Simulation summary

crystal & symmetry & system & experiment & method & remark & result \\
\hline
PdAuZn & Cm & - & - & HSE06 & - & Θ$_D$ (elastic) 249.1 K \\
W$_2$Si$_3$C$_5$ & P3m1 & - & - & OFR2 & - & heat of formation 0.16 eV per atom \\
MgIn$_3$O & Pm$\bar{3}$m & - & - & LDA & - & mean atomic volume 21.2 Å³ per atom \\
Cd$_2$AlPO$_2$ & Cmc2$_1$ & - & - & MACE-MPA-0 (machine-learned potential) & - & bulk modulus B$_0$ 93 GPa \\
Pb$_3$Zn$_2$Se$_5$ & R3m & +2% biaxial strain in the (0001) plane & - & rVV10 & - & E(ε) − E(0) 4.773 meV atom⁻¹; average in-plane stress (tensile positive) 1.309 GPa \\
Ca$_2$HgO$_2$Cl$_2$ & C2/m & - & - & r2SCAN & - & density ρ 4.386 g/cm³; mean nearest-neighbour distance 2.319 Å; unit cell dimension a 12.67 Å; length of lattice vector b 3.777 Å; unit-cell parameter c 6.739 Å; ∠(a, c) of the conventional cell 115.7 degrees \\
Mo2MnVPt4 & Cmmm & - & - & PBEsol & without LO-TO splitting & ω$_{max}$(Γ) 250 cm-1 \\
rhombohedral BiAlO$_3$ & R3c & - & - & r2SCAN & - & lowest optical phonon frequency at Γ (imaginary shown as negative) 76.37 cm-1; directionally averaged lattice thermal conductivity κ$_L$ at 300 K 4.701 W/(m K); lattice thermal conductivity perpendicular to the c axis at 300 K 4.576 W/(m K); c-axis κ$_{lat}$ at 300 K 4.949 W/(m K); directionally averaged lattice thermal conductivity at 300 K without isotope scattering 4.702 W/(m K) \\
Sr$_2$CaTe$_3$ & P$\bar{3}$m1 & - & - & r2SCAN & without LO-TO splitting & ω$_{max}$(Γ) 199 cm-1 \\
LaYTa$_2$O$_8$ & P2 & - & - & r2SCAN+rVV10 & - & mean atomic volume 12.9 Å³ per atom \\
HfZr$_4$Ag & P4/mmm & - & - & PET-MAD-S 1.6 (machine-learned potential) & - & mean atomic volume 22.2 Å³ per atom \\
KMoCl$_6$ & R$\bar{3}$ & - & - & vdW-DF & - & net magnetization 0.12 μ_B/atom \\
KVBrCl5 & Imm2 & - & - & SCAN & doubtful: it includes the strain energy of another functional's geometry & alloy formation enthalpy from the F$\bar{4}$3m parent compounds KVCl$_6$ and KVBr$_6$ 0.554 meV atom⁻¹ \\
LaNiIn$_2$Si & Imm2 & - & - & PBEsol & without LO-TO splitting & ω$_{max}$(Γ) 323 cm-1 \\
BaY$_2$S$_2$Se$_2$ & Cccm & - & - & r2SCAN & - & lowest optical phonon frequency at Γ (imaginary shown as negative) -54.47 cm-1; relative permittivity ε$_r$ (electronic contribution, averaged over directions) 4.845; mean long-wavelength refractive index 2.201 \\
TlLiZn$_3$O$_4$ & Cm & - & - & MN15-L & - & directionally averaged hole effective mass (harmonic mean) 0.851 m_0 \\
Ti$_3$Ru & P4/mmm & - & - & r2SCAN & - & phonon-limited basal-plane resistivity at 300 K 37.28 μΩ cm; ρ$_{ph}$(300 K) along c 62.73 μΩ cm; electron-phonon coupling parameter 1.037; electron mean free path at 300 K 2.430 nm \\
Ba$_2$OS & R$\bar{3}$m & - & - & r2SCAN & - & lowest optical phonon frequency at Γ (imaginary shown as negative) 65.84 cm-1 \\
Rh2O3(II)-type gallium oxide & - & -2% uniaxial strain along [001] & unstrained Ga2O3 (beta (monoclinic), C2/m): highest zone-centre phonon = 766.2 cm⁻¹ (single crystal, Raman spectroscopy) & r2SCAN & without LO-TO splitting & ω$_{max}$(Γ) 763 cm-1 \\
V4Au & I4/m & - & - & PBEsol & - & bulk modulus B$_0$ 201 GPa \\
AuRhIn$_2$ & P4/mmm & on the lattice of IrRhIn2 & - & r2SCAN & - & basal-plane ρλ 9.439 10⁻¹⁶ Ω m²; ρ × λ parallel to the c axis 12.37 10⁻¹⁶ Ω m² \\
ZrRuAl2 & F-43m & - & - & PET-OMAD-S (machine-learned potential) & without LO-TO splitting & ω$_{max}$(Γ) 320 cm-1 \\
ordered Sc$_{0.4}$In$_{0.2}$Al$_{0.4}$N & C2/m & - & - & r2SCAN & without LO-TO splitting & ω$_{max}$(Γ) 727 cm-1 \\
Al$_5$N$_2$As$_3$ & R3m & at 3 GPa & - & r2SCAN & - & DOS within ~0.2 eV of E$_F$ 0.041 states/eV per atom \\